| formula | space group | case | experiment | functional | remark | result |
|---|---|---|---|---|---|---|
| Fe6AlGaSi4 | P6/mmm | - | - | DFT (r2SCAN) | - | enthalpy of mixing ΔH_mix from the P6/mmm end members Fe3GaSi2 and Fe3AlSi2 -0.770 meV per atom; isotropic Poisson ratio (VRH) 0.222; aggregate compressional wave velocity VP 7.131 km s⁻¹; vt (polycrystal) 4.262 km s⁻¹; elastic-constant Debye temperature TD 591.5 K |
| Mn3LaGe2 | P63/mmc, no. 194 | - | - | PBEsol+DMFT | - | highest long-lived on-site d-electron moment in the paramagnetic (PM) phase 3.559 μ_B; maximum instantaneous local moment of a d shell 3.714 μ_B |
| Cu3La4S4O4 | Fmm2, no. 42 | point defect Va_Cu^0 (site 2 of 2), 30-atom cell | - | SOGGA | - | mean density of states in a window of roughly ±0.4 eV centred on EF 0.482 states/eV per atom |
| Sc4Y | I4/mmm, no. 139 | point defect Va_Sc^0 (next to 12 Sc), 25-atom cell, Y-rich | - | MACE-MPA-0 (machine-learned potential) | - | E_f 1.8 eV |
| YKGeS4 | P21, no. 4 | point defect Va_K^0, 28-atom cell | undoped YKGeS4 (P21): band gap 3.15 eV | DFT (LDA) | - | calculated max. energy gap near EF 2.324 eV; calculated highest occupied to lowest unoccupied eigenvalue gap 0.000 eV |
| ordered In0.8Ga0.2P0.4As0.6 | C2, no. 5 | (100) slab, 9.3 Å film | - | DFT-PBEsol | - | IP 4.6 eV |
| Zr2S3 | R-3 | (11-20) surface, 12.3 Å film | - | r²SCAN+SOC | - | mean density of states in a window of roughly ±0.2 eV centred on EF 0.365 states/eV per atom |
| thorium disilicide | P6/mmm, no. 191 | - | - | DFT-PBEsol | - | mean density of states in a window of roughly ±0.4 eV centred on EF 0.601 states/eV per atom |
| Sr5CaAs4P2 | Amm2 | - | - | hybrid DFT (HSE06) | - | mean nearest-neighbour (NN) distance of strontium for a coordination number of 6 3.151 Å |
| Magnéli phase Ti8O15 | - | point defect F_O (site 14 of 15), 1 in 30 | - | BLYP | - | mean density of states in a window of roughly ±0.4 eV centred on EF 0.543 states/eV per atom; degree of spin polarisation around EF 18.32 %; total magnetic moment per cell 2.973 μ_B; largest atomic spin magnetic moment 0.405 μ_B |
| Ti3NbZr2Ge2Si | Amm2, no. 38 | - | - | DFT (r2SCAN) | - | mean nearest-neighbour (NN) distance of niobium for a coordination number of 11 2.938 Å |
| NbVO5 | Pnma | H substituting for O (site 3 of 4), 1 in 20 | - | B3LYP | doubtful: a hybrid seldom loses a moment, so this one has probably kept a false state from its start | calculated max. energy gap near EF 3.172 eV; calculated highest occupied to lowest unoccupied eigenvalue gap 0.000 eV; total magnetic moment per cell 0.000 μ_B; largest atomic spin magnetic moment 0.002 μ_B |
| ZrTa5Mo6 | Immm | - | - | DFT-PBEsol | - | E_form -0.1 eV/atom |
| Al4Cr | - | (101) surface slab, about 12 Å thick ({215} on the underlying tetragonal axes), with Ga for the outermost Al | - | rMS-RPBEl | - | mean density of states in a window of roughly ±0.2 eV centred on EF 0.478 states/eV per atom; degree of spin polarisation around EF -17.96 %; largest atomic spin magnetic moment 2.907 μ_B |
| Bi2S2Se | Immm, no. 71 | (100) slab, 12.2 Å film | - | rMS-RPBEl | - | E_vac − E_CBM 3.7 eV |
| In6GaAlN8 | Cm | neutral N vacancy (site 4 of 8), 32-atom cell | - | r²SCAN+D3(BJ)-ATM | doubtful | total magnetic moment per cell 0.339 μ_B; largest atomic spin magnetic moment 0.021 μ_B |
| MoVN2 | P-6m2, no. 187 | point defect Sb_V, 1 in 9 | - | BEEF-vdW | doubtful: it includes the strain energy of another functional's geometry | substitution energy 6.4 eV |
| Sc4Ir2Si | R-3m | (11-20) surface, 11.3 Å film | - | DFT (r2SCAN) | - | surface formation energy 1.5 J m-2 |
| famatinite Cu3SbS4 | - | point defect Zn_Cu (site 2 of 2), 1 in 12 | - | DFT-PBEsol | - | mean density of states in a window of roughly ±0.4 eV centred on EF 0.344 states/eV per atom |
| Hf8CN5 | P1, no. 1 | point defect P_N (site 4 of 5), 1 in 10 | - | r²SCAN+rVV10 | - | substitution energy 2.9 eV |
| Fe3Ta2Ti | P4/mmm, no. 123 | point defect Va_Ti^0, 24-atom cell, from the pure elements | - | PET-OMat-S (machine-learned potential) | - | E_f 3.1 eV |
| HfPtNi4 | F-43m | neutral Hf vacancy, 24-atom cell, from the pure elements | - | DFT (LDA) | doubtful: it includes the strain energy of another functional's geometry | E_f 6.7 eV |
| Al6Pd4Ca | P-6m2, no. 187 | point defect Ni_Pd (9-fold site), 1 in 12 | - | mBEEF | doubtful: it includes the strain energy of another functional's geometry | substitution energy 0.6 eV |
| Mg3CdSe4 | P-43m | neutral Cd vacancy, 32-atom cell | - | r²SCAN+rVV10 | - | total magnetic moment per cell 2 μ_B; largest atomic spin magnetic moment 0.240 μ_B |